Mg₄PdZn₂ (space group R3̄m); r²SCAN; unit-cell parameter a: 4.537 Å; length of lattice vector c: 21.75 Å; mass density: 4.296 g/cm³; mean nearest-neighbour (NN) spacing: 2.718 Å; minimum distance between any two atoms: 2.691 Å
WC-type MoN; r²SCAN; unit-cell parameter a: 2.860 Å; length of lattice vector c: 2.843 Å; vs expt.: a = 2.87, c = 2.81 Å (Bh)
In₂AlPSb₂ (space group P3m1), Ga incorporated on the In sublattice (site 3 of 4), 1/16 substitution; r²SCAN; unit-cell parameter a: 4.373 Å; length of lattice vector c: 21.55 Å; avg. dopant–NN distance (4 neighbors): 2.643 Å; relative change in mean atomic volume: -0.873 %
TiNiAl5 (space group R3m), Zr substituting for Ti, 1 in 4; r²SCAN; unit-cell parameter a: 2.865 Å; length of lattice vector c: 45.40 Å; avg. dopant–NN distance (12 neighbors): 2.879 Å; relative change in mean atomic volume: 1.723 %
Mg₅VO₆ (space group C2/m), F incorporated on the O sublattice (site 2 of 2), 1/18 substitution; HSE; unit-cell parameter a: 5.203 Å; cell parameter along the b axis: 9.044 Å; length of lattice vector c: 5.178 Å; avg. dopant–NN distance (6 neighbors): 2.231 Å; relative change in mean atomic volume: 1.843 %
Fr₂TlRhF₆ (space group Fm3̄m), Mg incorporated on the Tl sublattice, 1/4 substitution; r²SCAN; unit-cell parameter a: 9.135 Å; avg. dopant–NN distance (6 neighbors): 2.224 Å; relative change in mean atomic volume: -5.524 %
YHBrI (space group P6₃mc); r²SCAN+D3(BJ); unit-cell parameter a: 3.906 Å; length of lattice vector c: 14.76 Å
Hf₂Zr₂N₃ (space group P1̄), C incorporated on the N sublattice (next to 2 Hf and 4 Zr), 1/12 substitution; r²SCAN; unit-cell parameter a: 3.253 Å; cell parameter along the b axis: 5.548 Å; length of lattice vector c: 5.646 Å; avg. dopant–NN distance (6 neighbors): 2.280 Å; relative change in mean atomic volume: 0.690 %
ordered Sn₀.₂₅Ge₀.₅Si₀.₂₅Se₂ (space group P4̄), As incorporated on the Se sublattice (next to 1 Ge and 1 Si), 1/16 substitution; r²SCAN; unit-cell parameter a: 5.906 Å; length of lattice vector c: 9.843 Å; avg. dopant–NN distance (2 neighbors): 2.406 Å; relative change in mean atomic volume: -0.909 %
Cs₂NaFeH₆ (space group P3̄m1); GGA-PBEsol; unit-cell parameter a: 6.161 Å; length of lattice vector c: 5.516 Å; mass density: 3.211 g/cm³; mean nearest-neighbour (NN) spacing: 1.950 Å; minimum distance between any two atoms: 1.607 Å
TiRhPtAu (space group I4̄m2), Ga incorporated on the Au sublattice, 1/8 substitution; r²SCAN; unit-cell parameter a: 4.002 Å; length of lattice vector c: 7.574 Å; avg. dopant–NN distance (12 neighbors): 2.738 Å; relative change in mean atomic volume: -0.630 %
tetragonal Cu₂CdGeSe₄, Sc incorporated on the Cd sublattice, 1/5 substitution; r²SCAN; unit-cell parameter a: 5.785 Å; length of lattice vector c: 11.08 Å; avg. dopant–NN distance (4 neighbors): 2.611 Å; relative change in mean atomic volume: 0.396 %
Mn₃FeCo₂Ni₁₀ (space group Fmmm), Ti incorporated on the Mn sublattice (site 1 of 2), 1/6 substitution; r²SCAN (remark: doubtful); unit-cell parameter a: 7.127 Å; cell parameter along the b axis: 9.992 Å; length of lattice vector c: 10.00 Å; avg. dopant–NN distance (12 neighbors): 2.516 Å; relative change in mean atomic volume: 0.235 %
gamma-InSe, Na incorporated on the Se sublattice (site 2 of 2), 1/14 substitution; r²SCAN+D3(BJ); unit-cell parameter a: 3.977 Å; length of lattice vector c: 25.89 Å; avg. dopant–NN distance (3 neighbors): 2.923 Å; relative change in mean atomic volume: -0.315 %
Ta₂NbMoCo₁₂ (space group C2); GGA-PBEsol; unit-cell parameter a: 9.615 Å; cell parameter along the b axis: 8.808 Å; length of lattice vector c: 5.085 Å
Pd₃AuBi₂Sb₆ (space group R3̄); r²SCAN; unit-cell parameter a: 9.481 Å; length of lattice vector c: 11.25 Å
Ga₂AlN₃ (space group P3m1), C incorporated on the N sublattice (site 2 of 6), 4.17% C doping; r²SCAN; unit-cell parameter a: 3.160 Å; length of lattice vector c: 15.47 Å; avg. dopant–NN distance (4 neighbors): 1.957 Å; relative change in mean atomic volume: 0.550 %
Ca₅Au₂Sn (space group Fmmm), Zn incorporated on the Au sublattice, 1/8 substitution; r²SCAN; unit-cell parameter a: 11.18 Å; cell parameter along the b axis: 11.23 Å; length of lattice vector c: 14.91 Å; avg. dopant–NN distance (9 neighbors): 3.114 Å; relative change in mean atomic volume: 0.445 %
PdNiGe (space group P4/nmm); r²SCAN; unit-cell parameter a: 3.610 Å; length of lattice vector c: 6.215 Å; vs expt.: a = 3.595, c = 6.272 Å (PbFCl type, X-ray diffraction)
BaNb₂O₆ (space group Pbam), Re incorporated on the Nb sublattice, 1/8 substitution; r²SCAN; unit-cell parameter a: 6.106 Å; cell parameter along the b axis: 10.46 Å; length of lattice vector c: 3.898 Å; avg. dopant–NN distance (6 neighbors): 1.967 Å; relative change in mean atomic volume: -0.459 %
Al₄Ti₂C₅ (space group R3̄m); r²SCAN; unit-cell parameter a: 3.243 Å; length of lattice vector c: 39.59 Å
Co₂Pt₂NiAl (space group P4mm); r²SCAN; unit-cell parameter a: 2.708 Å; length of lattice vector c: 10.41 Å; mass density: 12.91 g/cm³; mean nearest-neighbour (NN) spacing: 2.541 Å; minimum distance between any two atoms: 2.443 Å
SrCaPt (space group F4̄3m); r²SCAN; unit-cell parameter a: 7.149 Å
Ti₂C (space group I4₁/amd), N incorporated on the C sublattice, 1/8 substitution; r²SCAN; unit-cell parameter a: 6.083 Å; length of lattice vector c: 8.591 Å; avg. dopant–NN distance (6 neighbors): 2.080 Å; relative change in mean atomic volume: -0.721 %
Hf₂Ta₂WC₅ (space group R3̄m), Mo incorporated on the W sublattice, 1/4 substitution; r²SCAN; unit-cell parameter a: 3.193 Å; length of lattice vector c: 38.92 Å; avg. dopant–NN distance (6 neighbors): 2.231 Å; relative change in mean atomic volume: 0.034 %
Mn2Co4Ga2C (space group I4/mmm); GGA-PBEsol; unit-cell parameter a: 5.276 Å; length of lattice vector c: 6.930 Å; mass density: 8.558 g/cm³; mean nearest-neighbour (NN) spacing: 2.030 Å; minimum distance between any two atoms: 1.872 Å
Sn₂Si₅Ge₇ (space group I4̄m2), Al incorporated on the Sn sublattice, 1/4 substitution; r²SCAN; unit-cell parameter a: 3.984 Å; length of lattice vector c: 40.42 Å; avg. dopant–NN distance (4 neighbors): 2.484 Å; relative change in mean atomic volume: -1.426 %
Tl₂SnTe₅ (space group Fmmm), As incorporated on the Te sublattice (site 2 of 4), 1/20 substitution; GGA-PBEsol (remark: doubtful: the k-mesh, or the interpolation on it, may be too coarse); unit-cell parameter a: 11.57 Å; cell parameter along the b axis: 11.65 Å
SrRuSi3 (space group I4mm); r²SCAN; unit-cell parameter a: 4.231 Å; length of lattice vector c: 10.14 Å
Ti5WRu4 (space group P4/mmm); r²SCAN; unit-cell parameter a: 3.072 Å; length of lattice vector c: 15.60 Å; mass density: 9.333 g/cm³; mean nearest-neighbour (NN) spacing: 2.662 Å; minimum distance between any two atoms: 2.644 Å
Hg₂As₃Br (space group C2/c); r²SCAN; unit-cell parameter a: 8.189 Å; cell parameter along the b axis: 9.364 Å; length of lattice vector c: 8.263 Å; mass density: 7.483 g/cm³; mean nearest-neighbour (NN) spacing: 2.600 Å; conventional unit cell angle β: 98.60 deg; vs expt.: a = 8.091, b = 9.3, c = 8.108 Å (on the paper's own axes)
Zn5SSe4 (space group I-4); r²SCAN; unit-cell parameter a: 8.868 Å; length of lattice vector c: 5.609 Å